With DFT (LDA), we obtain for B1 NaF a calculated E<sub>g</sub>^dir of 6.007 eV. In experiments on NaF (Fm-3m), the band gap is 11.5 eV (approximate value).

With rev-vdW-DF2, we obtain for vanadium cobalt nickel silicide (V<sub>2</sub>CoNiSi<sub>8</sub>) (R3m, #160) a V/N of 14 A^3/atom.

Calculations on indium gallium aluminum nitride (In<sub>2</sub>GaAlN<sub>4</sub>) (P1, #1) (P1 order with 56% unlike pairs) with PET-OMat-S+D3(BJ) (machine-learned potential) yield a configurational energy (Cm ordering taken as zero) of 0.359 meV atom⁻¹.

Calculations on Mo<sub>2</sub>SeS<sub>3</sub> (P3m1, #156) (-0.8% biaxial strain in the (0001) plane) with GFN1-xTB (tight binding) (remark: doubtful: it relaxed to a cell whose proportions differ from the given one's by over 8%) yield a calculated bandgap energy of 0.9 eV. Experiment gives Mo2SeS3 (alloy, P63/mmc) an optical gap of 1.79 eV (1 layer, photoluminescence).

With PBE+SOC, we obtain for indium aluminum antimonide (InAlSb<sub>2</sub>) (P-4m2, #115) (at 2 GPa) a calculated E<sub>g</sub>^dir of 0.319 eV.

With PBE+D3(BJ), we obtain for WSeS (Cm, #8) (+1% biaxial strain in the (001) plane) a first-shell S bond distance (max.) of 2.416 angstrom and an ε<sub>zz</sub> (z normal to the (001) plane) of -0.532 %.

With PBE+D3(BJ), we obtain for TiPTe3 (R-3) a density of 5.900 g/cc, a mean nearest-neighbour distance of 2.520 angstrom, an a-axis lattice constant of 6.800 angstrom, a unit-cell edge length c of 19.47 angstrom and a mean distance between the Te site and its first-shell neighbors of 2.536 angstrom.

With DFT (LDA), we obtain for Ti2Cl3Br3 (Pm) (remark: doubtful) an electronic DOS in a window of about ±0.4 eV centered on the Fermi energy of 0.537 states/eV per atom.